Within r2SCAN+U, hexagonal Cu3Ta7O19 in #176 is found to have a volume of 11.7 Å³ per atom.
Be4ON2 in Fd-3m was studied in r2SCAN+rVV10, where its shear modulus equals 178 GPa and its Young's modulus equals 416 GPa.
A neutral missing oxygen atom in monoclinic CuScW2O8 in #15 was studied in DFT (r2SCAN), where its change of the net moment by a vacancy equals 0.00 μB.
Within r2SCAN+U, TiVO4 in C2/m is found to have a density of 3.87 g/cm³ and an energy above competing phases of 47 meV/atom.
monoclinic Be2Sn3Se3S3Br4 (1 0 -3) in #10 was studied in DFT (r2SCAN), where its surface energy equals 0.12 J/m².
Ti3Co4Be7Si in R-3m was studied in DFT (r2SCAN), where its energy of formation equals -0.29 eV per atom.
Within hybrid DFT (HSE06), orthorhombic LiBa3Cu2Se3F3 in #59 is found to have a calculated least direct gap of 3.02 eV, a calculated band gap with spin-orbit coupling of 2.94 eV, a density of 5.56 g/cm³ and an energy above competing phases of 10 meV/atom.
tetragonal Fe2CoB2 in #127 was studied in DFT (r2SCAN), where its net moment equals 1.24 μB per atom.
Within r2SCANh, orthorhombic Zn15PdSn8O32 in #35 is found to have a calculated band gap of 1.90 eV.
Within DFT (r2SCAN), cubic Sc6Nb2C7 in #225 is found to have an energy of formation of -0.66 eV per atom.
Within DFT (r2SCAN), tetragonal YNi15Sb4 in #83 is found to have an energy of formation of -0.11 eV per atom.
tetragonal Ta2Ga5Al (1 1 2) in #115 was studied in RPBE, where its adsorption energy of C by RPBE equals 2.01 eV.
trigonal Zn5Te4Se in #156 was studied in a fit to the RPA's screening (on r2SCAN's bands), where its inverse range of the screening equals 1.18 Å⁻¹.
monoclinic Sn2Nb2O7 (5 1 -1) in #15 was studied in r2SCAN+rVV10, where its surface energy equals 0.78 J/m².
Within r2SCAN+D4, orthorhombic SbTe5 in #20 is found to have a density of 5.88 g/cm³ and an energy above competing phases of 38 meV/atom.
Within DFT (r2SCAN), monoclinic Y6RhSe5 in #12 (remark: the magnetic order is undecided) is found to have a largest atomic moment of 0.04 μB, a magnetisation of 0.02 T and a size of the spin polarisation at Fermi level of 35 %.
CuAsF6 in R-3 was studied in r2SCAN+rVV10, where its volume equals 12.1 Å³ per atom.
orthorhombic PdPtBi2 (0 1 0) in #63 was studied in DFT (r2SCAN), where its work function equals 4.12 eV.
Within hybrid DFT (HSE06), MgBeTe2 in Pna21 is found to have a volume of 27.6 Å³ per atom.
Within DFT (r2SCAN), YHf7S12 in C2/m is found to have an energy of formation of -1.84 eV per atom.
Within DFT (r2SCAN), α-LiSiON (0 1 0) is found to have a surface energy of 0.74 J/m².
BaPbBi4NiTiSi12O36 in P3 was studied in DFT (r2SCAN), where its energy of formation equals -2.58 eV per atom.
cubic Hf3Zn3N in #227 (partner: Ag(111)) was studied in DFT (r2SCAN), where its work of adhesion to Ag(111) by r2SCAN equals 2.12 J/m².
Within an optimally tuned hybrid (PBE-based, with a spin-orbit correction), tetragonal AgHg2GaS4 in #121 is found to have a calculated excess of the least direct gap over the band gap, by the optimally tuned hybrid of 0.00 eV.
Within DFT (r2SCAN), tetragonal Mn2CoSi in #129 is found to have an energy of formation of -0.36 eV per atom.
Within DFT (r2SCAN), cubic Li2AuAl (1 1 1) in #216 is found to have a surface energy of 0.79 J/m².
Sulfur-site phosphorus in orthorhombic Li3Cu3Zn2Al6S14 in #21 was studied in the study of a defect (r2SCAN, against HSE06's band edges, with one trapped carrier's self-interaction removed), where its defect's formation energy in mid-gap, under the growth that favours it equals 0.10 eV.
tetragonal MgHf4N5 (0 0 1) in #87 was studied in DFT (r2SCAN), where its work function equals 1.84 eV.
In experiments on SrSiN2 (P21/c), the optical gap is 4.2 eV (roughly, at an unstated temperature). monoclinic SrSiN2 in #14 was studied in hybrid DFT (HSE06), where its calculated least direct gap equals 4.21 eV.
Within DFT (r2SCAN), cubic LiZrCu4 in #216 is found to have a net moment of 0.00 μB per atom.
orthorhombic Y3InSe6 in #36 was studied in DD-r2SCANH with spin-orbit coupling, where its calculated band gap equals 2.57 eV.
rhombohedral NiPd in #166 was studied in DFT (r2SCAN), where its bulk modulus equals 194 GPa.